{"formula": "Sc₅Sb₃", "sg": "P6₃/mcm, No. 193", "xc": "PBEsol", "remark": "the magnetic order is undecided", "maximum on-site magnetic moment [μ_B]": 0.12, "saturation magnetization [T]": 0.03, "absolute value of the spin polarization at E_F [%]": 2, "energy gain of the FM state over the most stable alternative spin configuration [meV per magnetic atom]": 1}
{"formula": "CoNiPt2", "sg": "P4/mmm", "xc": "r2SCAN+rVV10", "maximum on-site magnetic moment [μ_B]": 2.21, "saturation magnetization [T]": 0.84, "absolute value of the spin polarization at E_F [%]": 60, "energy gain of the FM state over the most stable alternative spin configuration [meV per magnetic atom]": 48}
{"formula": "PbMn19O20", "sg": "I4/m", "xc": "r2SCAN+U", "remark": "the magnetic order is undecided", "maximum on-site magnetic moment [μ_B]": 4.28, "saturation magnetization [T]": 0.13, "energy gain of the FM state over the most stable alternative spin configuration [meV per magnetic atom]": -50}
{"formula": "SrEuNb₂O₆", "sg": "Cmmm, No. 65", "xc": "r2SCAN", "remark": "the magnetic order is undecided", "maximum on-site magnetic moment [μ_B]": 6.77, "saturation magnetization [T]": 0.62, "absolute value of the spin polarization at E_F [%]": 10, "energy gain of the FM state over the most stable alternative spin configuration [meV per magnetic atom]": 2}
{"formula": "TiVF6", "sg": "P21/c", "xc": "r2SCAN+U", "maximum on-site magnetic moment [μ_B]": 1.56, "saturation magnetization [T]": 0.32, "energy gain of the FM state over the most stable alternative spin configuration [meV per magnetic atom]": 2}
{"formula": "Na₂FeHfS₄", "sg": "I-4, No. 82", "xc": "r2SCAN", "maximum on-site magnetic moment [μ_B]": 3.31, "saturation magnetization [T]": 0.00, "energy gain of the FM state over the most stable alternative spin configuration [meV per magnetic atom]": -14}
{"formula": "RbFeScF₆", "sg": "I-4m2, No. 119", "xc": "r2SCAN", "maximum on-site magnetic moment [μ_B]": 3.44, "saturation magnetization [T]": 0.34, "energy gain of the FM state over the most stable alternative spin configuration [meV per magnetic atom]": 0.0}
{"formula": "sanguite (KCuCl₃)", "sg": "P2₁/c, No. 14", "xc": "r2SCAN+rVV10", "maximum on-site magnetic moment [μ_B]": 0.58, "saturation magnetization [T]": 0.00, "energy gain of the FM state over the most stable alternative spin configuration [meV per magnetic atom]": -3}
{"formula": "NiO", "sg": "Fm-3m, No. 225", "xc": "r2SCAN+U+rVV10", "maximum on-site magnetic moment [μ_B]": 1.66, "saturation magnetization [T]": 0.00, "energy gain of the FM state over the most stable alternative spin configuration [meV per magnetic atom]": -113, "expt.": "ordered moment 1.8 μB (for Ni, neutron diffraction)"}
{"formula": "K2Cu2ClF5", "sg": "P4/mbm", "xc": "r2SCAN+rVV10", "maximum on-site magnetic moment [μ_B]": 0.67, "saturation magnetization [T]": 0.00, "energy gain of the FM state over the most stable alternative spin configuration [meV per magnetic atom]": -72}
{"formula": "Ca5Fe3O12", "sg": "P1", "xc": "r2SCAN", "remark": "the magnetic order is undecided", "maximum on-site magnetic moment [μ_B]": 2.87, "saturation magnetization [T]": 0.00, "absolute value of the spin polarization at E_F [%]": 0.0, "energy gain of the FM state over the most stable alternative spin configuration [meV per magnetic atom]": 0.0}
{"formula": "Cr3ReO8", "sg": "Cmmm", "xc": "r2SCAN", "maximum on-site magnetic moment [μ_B]": 2.23, "saturation magnetization [T]": 0.87, "absolute value of the spin polarization at E_F [%]": 100, "energy gain of the FM state over the most stable alternative spin configuration [meV per magnetic atom]": 26}
{"formula": "MgTi₂VPd₂", "sg": "P4/mmm, No. 123", "xc": "r2SCAN", "maximum on-site magnetic moment [μ_B]": 1.42, "saturation magnetization [T]": 0.00, "absolute value of the spin polarization at E_F [%]": 0.0, "energy gain of the FM state over the most stable alternative spin configuration [meV per magnetic atom]": -13}
{"formula": "Cr7Ni2Sb8", "sg": "P1", "xc": "r2SCAN", "maximum on-site magnetic moment [μ_B]": 3.43, "saturation magnetization [T]": 0.79, "absolute value of the spin polarization at E_F [%]": 50, "energy gain of the FM state over the most stable alternative spin configuration [meV per magnetic atom]": 4.2}
{"formula": "HgMoF3", "sg": "Pm-3m", "xc": "r2SCAN+U", "maximum on-site magnetic moment [μ_B]": 1.84, "saturation magnetization [T]": 0.00, "energy gain of the FM state over the most stable alternative spin configuration [meV per magnetic atom]": -64}
{"formula": "CaCo3O6", "sg": "Cm", "xc": "r2SCAN", "remark": "the magnetic order is undecided", "maximum on-site magnetic moment [μ_B]": 0.29, "saturation magnetization [T]": 0.00, "absolute value of the spin polarization at E_F [%]": 0.0, "energy gain of the FM state over the most stable alternative spin configuration [meV per magnetic atom]": -1}
{"formula": "HfCu", "sg": "Pm-3m", "xc": "PBE", "maximum on-site magnetic moment [μ_B]": 0.25, "saturation magnetization [T]": 0.19, "absolute value of the spin polarization at E_F [%]": 20, "energy gain of the FM state over the most stable alternative spin configuration [meV per magnetic atom]": 10.1}
{"formula": "LuFe₄Hf₃O₁₂", "sg": "P1, No. 1", "xc": "r2SCAN+U", "maximum on-site magnetic moment [μ_B]": 3.98, "saturation magnetization [T]": 0.00, "energy gain of the FM state over the most stable alternative spin configuration [meV per magnetic atom]": -20}
{"formula": "MnRhAs", "sg": "Pnma, No. 62", "xc": "r2SCAN", "maximum on-site magnetic moment [μ_B]": 3.91, "saturation magnetization [T]": 0.97, "absolute value of the spin polarization at E_F [%]": 12, "energy gain of the FM state over the most stable alternative spin configuration [meV per magnetic atom]": 29, "expt.": "MnRhAs (hexagonal Fe2P-type, P-62m): ordered moment 3.55 μB (for Mn, 6 K, neutron diffraction)"}
{"formula": "KCa₂CuO₂Cl₃", "sg": "P4/nmm, No. 129", "xc": "r2SCAN", "maximum on-site magnetic moment [μ_B]": 0.51, "saturation magnetization [T]": 0.00, "energy gain of the FM state over the most stable alternative spin configuration [meV per magnetic atom]": -90}
{"formula": "CrMoCl6", "sg": "P-31m", "xc": "r2SCAN+U+rVV10", "maximum on-site magnetic moment [μ_B]": 2.68, "saturation magnetization [T]": 0.00, "energy gain of the FM state over the most stable alternative spin configuration [meV per magnetic atom]": -81}
{"formula": "EuCN2", "sg": "I4/mcm", "xc": "r2SCAN+rVV10", "maximum on-site magnetic moment [μ_B]": 6.77, "saturation magnetization [T]": 1.55, "absolute value of the spin polarization at E_F [%]": 100, "energy gain of the FM state over the most stable alternative spin configuration [meV per magnetic atom]": 13}
{"formula": "NaFePO₅", "sg": "P-1, No. 2", "xc": "r2SCAN+U", "maximum on-site magnetic moment [μ_B]": 3.93, "saturation magnetization [T]": 0.00, "energy gain of the FM state over the most stable alternative spin configuration [meV per magnetic atom]": -140}
{"formula": "Gd2Cu6P5", "sg": "I4/mmm", "xc": "r2SCAN", "remark": "the magnetic order is undecided", "maximum on-site magnetic moment [μ_B]": 7.03, "saturation magnetization [T]": 0.82, "absolute value of the spin polarization at E_F [%]": 12, "energy gain of the FM state over the most stable alternative spin configuration [meV per magnetic atom]": 2}
{"formula": "NiMn₂N₂", "sg": "I4/mmm, No. 139", "xc": "r2SCAN", "maximum on-site magnetic moment [μ_B]": 3.19, "saturation magnetization [T]": 0.00, "absolute value of the spin polarization at E_F [%]": 0.0, "energy gain of the FM state over the most stable alternative spin configuration [meV per magnetic atom]": -152}
{"formula": "NpOsB₄", "sg": "Pbam, No. 55", "xc": "r2SCAN", "remark": "the magnetic order is undecided", "maximum on-site magnetic moment [μ_B]": 3.00, "saturation magnetization [T]": 0.00, "absolute value of the spin polarization at E_F [%]": 0.0, "energy gain of the FM state over the most stable alternative spin configuration [meV per magnetic atom]": -5}
{"formula": "U₂BC", "sg": "Cmcm, No. 63", "xc": "PBE", "maximum on-site magnetic moment [μ_B]": 0.66, "saturation magnetization [T]": 0.00, "absolute value of the spin polarization at E_F [%]": 0.0, "energy gain of the FM state over the most stable alternative spin configuration [meV per magnetic atom]": -2}
{"formula": "MnAuF5", "sg": "P4/mmm", "xc": "r2SCAN+U", "maximum on-site magnetic moment [μ_B]": 3.77, "saturation magnetization [T]": 0.00, "absolute value of the spin polarization at E_F [%]": 0.0, "energy gain of the FM state over the most stable alternative spin configuration [meV per magnetic atom]": -81}
{"formula": "Mn₃Si", "sg": "Pm-3n, No. 223", "xc": "r2SCAN", "maximum on-site magnetic moment [μ_B]": 2.92, "saturation magnetization [T]": 0.00, "absolute value of the spin polarization at E_F [%]": 0.0, "energy gain of the FM state over the most stable alternative spin configuration [meV per magnetic atom]": -192, "expt.": "Mn3Si (Fm-3m): ordered moment 0.19 μB (single crystal, for Mn, single-crystal neutron diffraction)"}
{"formula": "W2MnB2", "sg": "P4/mbm", "xc": "r2SCAN", "maximum on-site magnetic moment [μ_B]": 2.43, "saturation magnetization [T]": 0.00, "absolute value of the spin polarization at E_F [%]": 0.0, "energy gain of the FM state over the most stable alternative spin configuration [meV per magnetic atom]": -36}
{"formula": "EuCl₂·2H₂O", "sg": "C2/c, No. 15", "xc": "r2SCAN+D3", "remark": "the magnetic order is undecided", "maximum on-site magnetic moment [μ_B]": 6.83, "saturation magnetization [T]": 0.70, "energy gain of the FM state over the most stable alternative spin configuration [meV per magnetic atom]": 0.0}
{"formula": "YCoPH", "sg": "P4/nmm, No. 129", "xc": "r2SCAN", "remark": "the magnetic order is undecided", "maximum on-site magnetic moment [μ_B]": 0.64, "saturation magnetization [T]": 0.13, "absolute value of the spin polarization at E_F [%]": 34, "energy gain of the FM state over the most stable alternative spin configuration [meV per magnetic atom]": 0.0}